Measurements on unstrained Pd2Si (P-62m) find a volume of 13.94 Å³/atom (diffraction).
Q: What does PET-OMAD-S (machine-learned potential) give for palladosilicide (Pd2Si) (-2% biaxial strain in the (11-20) plane)?
A: The cell volume per atom is 13.7 Å³/atom.

Task: estimate the SevenNet-0 (machine-learned potential) result for CsLaSi2O6 (space group P4/mmm).
Answer: cell volume per atom 10.9 Å³/atom

Task: estimate the r²SCAN+D3(BJ)-ATM result for Na2Li4UO6 (space group P-3m1).
Answer: cell volume per atom 12.9 Å³/atom

Task: estimate the r²SCAN result for SbGa3S4Te2 (space group Cm).
Answer: cell volume per atom 28.0 Å³/atom

Task: estimate the CHGNet 0.3.0 (machine-learned potential) result for the palladium zinc oxide Pd4ZnO8 (space group R-3m).
Answer: cell volume per atom 12.6 Å³/atom

Q: What does LDA give for the strontium oxide SrO4 (space group P2/m)?
A: The cell volume per atom is 13.8 Å³/atom.

In experiments on GeTe (Fm-3m) at ambient pressure, the volume is 27.27 Å³/atom (diffraction).
Task: estimate the r²SCAN result for cubic GeTe (space group Fm-3m) (at 4 GPa).
Answer: cell volume per atom 24.9 Å³/atom

Q: What does PET-OMat-S (machine-learned potential) give for Ba2WInO6 (space group Fm-3m)?
A: The cell volume per atom is 14.8 Å³/atom.